Simulation summary

monoclinic Hf2TiS4Se2 (C2/m) by optPBE-vdW (remark: doubtful: it includes the strain energy of another functional's geometry) -> formation energy per atom -1.53 eV/atom
orthorhombic VPd5 intermetallic (Cmmm) by vdW-DF-cx (remark: doubtful: it includes the strain energy of another functional's geometry) -> formation energy per atom -0.22 eV/atom
Ti4RhCo (P4/mmm) by DFT-LDA (remark: doubtful: it includes the strain energy of another functional's geometry) -> formation energy per atom -0.47 eV/atom
rhombohedral PbSnPo2 (R-3m) by HSE -> formation energy per atom -0.25 eV/atom
monoclinic barium nickel platinum phosphide BaNiPtP3 (P21/c) by WC (remark: doubtful: it includes the strain energy of another functional's geometry) -> formation energy per atom -0.79 eV/atom
tetragonal nickel platinum silicide Ni7PtSi4 (I-42m) by r²SCAN -> formation energy per atom -0.43 eV/atom
monoclinic Cu2Ni3Sn2 intermetallic (Cm) by r²SCAN -> formation energy per atom 0.11 eV/atom
hexagonal yttrium lutetium scandium oxide Y2LuScO6 (P-6m2) by r2SCAN+D3(BJ)-ATM -> formation energy per atom -3.86 eV/atom
monoclinic ordered ZnS0.4Se0.2Te0.4 (Cm) by DFT-LDA (remark: doubtful: it includes the strain energy of another functional's geometry) -> formation energy per atom -0.48 eV/atom
monoclinic rubidium silver chloride Rb2AgCl7 (C2/m) by HSE -> formation energy per atom -0.97 eV/atom
Mo4ReS9Te (Cm) by r2SCAN+D3(BJ) -> formation energy per atom -0.85 eV/atom
PtCo2Cu2Al5 (C2/m) by BEEF-vdW -> formation energy per atom -0.45 eV/atom
monoclinic Sc5SeS5 (C2/m) by r²SCAN -> formation energy per atom -2.16 eV/atom
PdSn4 (P4/nbm) by r²SCAN -> formation energy per atom -0.13 eV/atom [observed: PdSn4 (Ccce): formation enthalpy -135 kJ/mol, or -0.2798 eV/atom]
tetragonal SrAu2Ag2 intermetallic (I4/mmm) by rev-vdW-DF2 (remark: doubtful: it includes the strain energy of another functional's geometry) -> formation energy per atom -0.38 eV/atom
monoclinic V4Mo5 intermetallic (C2/m) by vdW-DF2 (remark: doubtful: it includes the strain energy of another functional's geometry) -> formation energy per atom -0.06 eV/atom